Simulation summary

At the HSE06 level, the (010) facet of ZnCd₂SeTe₂ in Cm (8.8 Å thick film) shows an ionization potential (IP) of 5.96 eV.

At the HSE06 level, AlLaO₃ in C2/c (remark: doubtful: it includes the strain energy of another functional's geometry) shows an enthalpy of formation of -3.39 eV atom⁻¹. Experimentally, La2Al2O6 (R-3c) has a formation enthalpy of -3588 kJ/mol (298 K).

At the r2SCAN level, the (110) facet of CoRuSc₂ in P4/mmm (6.6 Å thick film) shows a N(E) within ~0.2 eV of EF of 1.033 states/eV per atom.

According to EAM (force field), Ni₄Pt₃PdFe₆ in P1 has a compression modulus of 176 GPa.

According to r2SCAN, Zn substituting for Mg in MgLaNi2P2 in P-3m1 (1 in 4) has a N(E) within ~0.4 eV of EF of 0.442 states/eV per atom.

At the PBEsol level, a neutral palladium vacancy defect in PdNa₂O₃ in C2/m (36-atom supercell, referenced to the pure elements) shows a ΔEf of 5.65 eV.

At the WC level, Cu₂TeS in P2₁ shows a N(E) within ~0.4 eV of EF of 0.251 states/eV per atom.

According to PBEsol+U, CoNdSb₂ in P4/nmm has a volume of 22.5 Å³ per atom.

At the LDA+SOC level, Fe substituting for Cu in PtCu3 in Pm-3m (1 in 24) shows a N(E) within ~0.4 eV of EF of 0.490 states/eV per atom, a total spin moment ms of the cell of 3.837 μB, a maximum atom-resolved spin moment of 2.958 μB and a magnitude of the largest atomic orbital magnetic moment of 0.032 μB.

According to r2SCAN, Ba3GeO in Pm-3m has a longitudinal sound velocity vl (polycrystalline) of 3.847 km/s, a shear sound speed (polycrystalline) of 2.280 km/s and a θD^el of 239.3 K.

According to r2SCAN, PtCo₈Rh₂ in C2/m has an a of 13.07 Å, a cell length b of 3.636 Å, a c-axis lattice parameter of 5.792 Å, a calculated density of 10.95 g/cc, a mean distance to the closest neighbouring atom of 2.513 Å and a cell angle beta (conventional cell) of 106.0 degrees.

According to r²SCAN+SOC, a neutral Zr vacancy in ZrAgCu in P-6m2 (36-atom cell) has a N(E) within ~0.4 eV of EF of 0.657 states/eV per atom.

According to BEEF-vdW, InCuAgPd₂ in R3m has a N(E) within ~0.4 eV of EF of 0.492 states/eV per atom.

According to r2SCAN, the (110) facet of Au₄MnHf in P4/mmm (9.8 Å thick film) has a N(E) within ~0.2 eV of EF of 0.471 states/eV per atom, a spin polarization near the Fermi level of -11.17 % and a maximum atom-resolved spin moment of 4.225 μB.

According to r2SCAN, ZrCu2Zn in Fm-3m has an a of 6.161 Å, a calculated density of 8.059 g/cc, a mean distance to the closest neighbouring atom of 2.668 Å and a closest atom–atom distance of 2.668 Å. Measurements on it find a = 6.18 Å (diffraction).

At the PBEsol level, neutral antisite manganese on the vanadium sublattice in Al₂MnV in P4/mmm (32-atom supercell, referenced to the pure elements) shows a ΔEf of 0.25 eV.

At the TPSS level, MoHfN in P3m1 shows a N(E) within ~0.4 eV of EF of 0.357 states/eV per atom.

According to HSE06, VFrTe₂ in C2/c has a maximum atom-resolved spin moment of 2.149 μB.

At the PET-OMat-S (machine-learned potential) level, TaCo5 in Cmmm (remark: without LO-TO splitting) shows a highest optical phonon frequency at Γ of 255 cm⁻¹.

According to HSE06, the (100) surface of Cs2PdHgCl6 in I4/mmm (3.7 Å film) has a surface energy σ of 0.16 J/m2.

According to HSE06, the (100) surface of PtAu3 in I4/mmm (6.2 Å film) has an E_vac − EF of 5.23 eV.

At the PET-MAD-S 1.6 (machine-learned potential) level, the (010) facet of Al₂Ga₂AsSb₃ in Cm (4.3 Å thick film) shows a surface energy σ of 0.53 J/m2.

According to rev-vdW-DF2, SnO in Pmn2₁ has a compression modulus of 19 GPa. As measured, SnO (P4/nmm) has a bulk modulus of 35 GPa (powder, energy-dispersive X-ray diffraction under pressure).

According to PBEsol, the (100) surface of Ag2GeO3 in Cmc21 (4.8 Å film) has a computed electronic band gap of 1.23 eV. When bulk Ag2GeO3 (phase not stated) is measured, the band gap is 1.8 eV.